Simulation summary

Task: estimate the PBE+U result for a 2D form of CoPS₄.
Answer: electron affinity χ 4.68 eV

In experiments on unstrained PbBr2 (Pnma), the band gap is 4.1 eV (8 K, two-photon excitation spectroscopy).
Q: What does GW (G0W0 from PBE) give for PbBr2 (space group Cmce) (+3% biaxial strain in the (001) plane)?
A: The calculated smallest direct gap is 3.793 eV.

Task: estimate the Stillinger-Weber (force field) result for Hg4Se3Te (space group P3m1).
Answer: stiffness matrix element C44 15.68 GPa, Poisson's ratio (Voigt–Reuss–Hill average) 0.343, isotropic aggregate V_P 2.929 km s⁻¹, polycrystalline shear wave velocity 1.431 km s⁻¹ and Debye temperature derived from elastic moduli 154.9 K

Task: estimate the optB88-vdW result for NaLaTi₂O₆ (space group P4/mmm, no. 123).
Answer: CBM effective mass 0.65 m₀

Task: estimate the PBEsol result for cubic CaMoO₃.
Answer: lowest zone-center optical phonon frequency (negative if imaginary) -63.18 cm-1

Task: estimate the PBEsol result for ZnO (uniaxially strained by -1.5% along [112̄0]).
Answer: E_strain 0.928 meV/atom and uniaxial stress (tension positive) -1.736 GPa

In experiments on GaP (P63mc), the band gap is 2.19 eV (nanostructure, film, 10 K, photoluminescence excitation).
Task: estimate the PBE0 result for wurtzite GaP (space group P63mc) (+1.8% shear strain between [0001] and [11-20]).
Answer: calculated band gap 2.86 eV

Task: estimate the PBEsol result for CoNi₃Al₄ (space group P4/mmm, no. 123) (P = 3 GPa).
Answer: a-axis length 2.831 Å, c-axis length 11.40 Å, D_calc 6.232 g/cm³, average nearest-neighbor distance 2.453 Å, minimum first-shell coordination distance d_min of Al 2.444 Å and d_max from Al to its first coordination shell 2.468 Å

Task: estimate the PBE result for SrTaNb2C6 (space group Cm).
Answer: density of states N(E) averaged over approximately E_F ± 0.2 eV 0.388 states/eV per atom

Task: estimate the LDA result for K₃TaO₈ (space group I4̄2m, no. 121) (ε_biax = +1.5% in the (001) plane).
Answer: CBM effective mass 1.43 m₀

Task: estimate the PBE0@PBE result for CaBe₂CS (space group P3m1, no. 156) (ε_biax = +2.4% in the (0001) plane).
Answer: calculated smallest direct gap 4.166 eV

Task: estimate the PBE result for VNbCN (space group P6̄m2, no. 187).
Answer: density of states N(E) averaged over approximately E_F ± 0.2 eV 0.535 states/eV per atom and Fermi velocity averaged over the Fermi surface 4.538 10⁵ m/s

Task: estimate the r2SCAN result for Zr₄Al₃C₆ (space group P6₃/mmc, no. 194) (uniaxially strained by +2% along [112̄0]).
Answer: mean transverse strain ε_trans -0.400 %

Task: estimate the PBE result for MnFeCoPd (space group Amm2, no. 38) (ε_biax = -1.5% in the (001) plane).
Answer: magnetization M 2.16 μ_B/atom

Task: estimate the PBE result for Ir₅Rh (space group Pmm2, no. 25).
Answer: density of states N(E) averaged over approximately E_F ± 0.4 eV 1.302 states/eV per atom

Q: What does PBEsol give for Ge5SnSiC5 (space group Pm) (-1% uniaxial strain along [010])?
A: The d_max from C to its first coordination shell is 2.096 Å and the mean transverse strain ε_trans is 0.140 %.